Simulation summary

Q: What does PW91 give for Li2HCl (R-3m, rhombohedral) (remark: doubtful: it includes the strain energy of another functional's geometry)?
A: The formation energy is -1.06 eV/atom.

Q: What does DFT (LDA) give for Si5CGe4 (11-20) (R3m, rhombohedral) (t_film = 3.8 Å) (remark: doubtful: it includes the strain energy of another functional's geometry)?
A: The surface energy γ is 0.86 J/m^2.

Q: What does HSE06@PBE give for the (010) surface of NaNO2 (Imm2) (10.8 Å film)?
A: The ionization potential is 7.57 eV.

Q: What does DFT (r2SCAN) give for the (100) surface of WMoGe2Si2 (Cmmm) (9.3 Å film)?
A: The N(E) within ~0.2 eV of E_F is 0.502 states/eV per atom.

Q: What does DFT (r2SCAN) give for Cs on the Rb site (Cs_Rb) in RbCdScN2 (Pmm2, orthorhombic) (substitution level 1/6)?
A: The lattice parameter a is 4.016 angstrom, the lattice constant b is 4.016 angstrom, the unit cell dimension c is 6.698 angstrom, the ⟨d_NN⟩ (dopant site, 6-fold coordination) is 3.230 angstrom and the relative change in volume per atom is 1.016 %.

Task: estimate the PBE+D3(BJ) result for cubic SrSnO3.
Answer: K_0 134 GPa

Task: estimate the DFT (PBEsol) result for Pb3STe2 (I4/mmm, tetragonal).
Answer: Voigt–Reuss–Hill shear modulus 27.14 GPa, Hill Young's modulus E_H 68.40 GPa, stiffness matrix element C11 82.38 GPa, stiffness matrix element C12 50.24 GPa and stiffness matrix element C13 8.94 GPa

Q: What does DFT (LDA) give for PbZnTe2 (P63mc, hexagonal)?
A: The formation energy is -0.17 eV/atom.

Q: What does r²SCAN+D3(BJ) give for Bi on the Zr site (Bi_Zr) in ordered Hf0.5Zr0.5S2 (C2/m, monoclinic) (16.7% Bi doping)?
A: The lattice constant b is 3.682 angstrom, the unit cell dimension c is 6.382 angstrom, the ⟨d_NN⟩ (dopant site, 6-fold coordination) is 2.745 angstrom and the relative change in volume per atom is 0.520 %.

Task: estimate the DFT (PBE) result for Li substituting for Mg (site 1 of 2) in Mg3ZnO4 (Cmmm) (1 in 18).
Answer: computed largest eigenvalue gap in the neighborhood of the Fermi level 3.478 eV and computed energy of the lowest unoccupied state relative to the highest occupied state 0.000 eV

Task: estimate the PBE+D3(BJ) result for an atomically thin sheet of MoReS4 (C2/m, monoclinic) (1L).
Answer: N(E) within ~0.2 eV of E_F 0.511 states/eV per atom

As measured, SiO2 (phase not stated) has an electron affinity of 0.9 eV.
Task: estimate the PBE+D3 result for the (110) surface of stishovite (SiO2) (P42/mnm) (11.9 Å film).
Answer: conduction band minimum below the vacuum level 4.21 eV

Q: What does PET-OMat-S (machine-learned potential) give for Mg2CdHgTe4 (010) (Cm, monoclinic) (t_film = 11.7 Å)?
A: The surface energy γ is 0.23 J/m^2.

Task: estimate the DFT (PBE) result for tetragonal perovskite SrHfO3 (100) (t_film = 11.4 Å) (remark: doubtful: it includes the strain energy of another functional's geometry).
Answer: surface energy γ 1.18 J/m^2

Task: estimate the DFT (LDA) result for As substituting for Se (site 4 of 4) in TaSSe (P3m1) (6.25% As).
Answer: N(E) within ~0.4 eV of E_F 0.631 states/eV per atom

Q: What does DFT (PBE) give for the (010) surface of PdNiSi2 (P21/m) (6.8 Å film)?
A: The WF is 4.56 eV.

Task: estimate the DFT (PBEsol) result for Pb on the Zr site (Pb_Zr) (next to 6 N) in HfZr2CN2 (P3m1, trigonal) (substitution level 1/8).
Answer: substitutional energy 6.73 eV

Task: estimate the GFN1-xTB (tight binding) result for Sn5Ge3Si2 (R3m).
Answer: Voigt–Reuss–Hill shear modulus 19.39 GPa, Hill Young's modulus E_H 51.83 GPa, stiffness matrix element C11 77.69 GPa, stiffness matrix element C12 36.32 GPa, stiffness matrix element C13 36.49 GPa and stiffness matrix element C33 106.6 GPa

Task: estimate the HSE06@PBE result for a sheet of CaCl2 (R-3m) (1 layer).
Answer: conduction band minimum below the vacuum level 1.66 eV

Experiment gives bulk PtNiSi (P-62m) a band gap of 0 eV (metallic, no gap).
Task: estimate the DFT (PBE) result for the (100) surface of PtNiSi (I-4m2) (7.8 Å film).
Answer: computed band-gap energy 0.00 eV

Task: estimate the r²SCAN+rVV10 result for an atomically thin sheet of In2Ga2Se3Te (Pm, monoclinic) (1L) (remark: doubtful).
Answer: ionization potential 5.56 eV

Task: estimate the hybrid DFT (HSE06) result for the (001) surface of MnWO4 (P2/c) (7.5 Å film).
Answer: magnetic moment 0.83 Bohr magnetons per atom

Q: What does DFT (PBEsol) give for the (110) surface of zinc-blende SiGe (F-43m) (7.9 Å film, hydrogen-capped)?
A: The surface energy γ relative to the bulk crystal and gas-phase H2 is 0.261 J/m^2.

As measured, Ga0.2In0.8As (alloy, F-43m) has a band gap of 0.51 eV (film, 300 K, direct; epitaxial single crystal on (100) GaAs, n = 1e17-1e18 cm-3, electroreflectance).
Q: What does DFT (PBEsol) give for the (100) surface of In4GaAs5 (Imm2) (8.6 Å film)?
A: The computed direct band gap is 0.897 eV.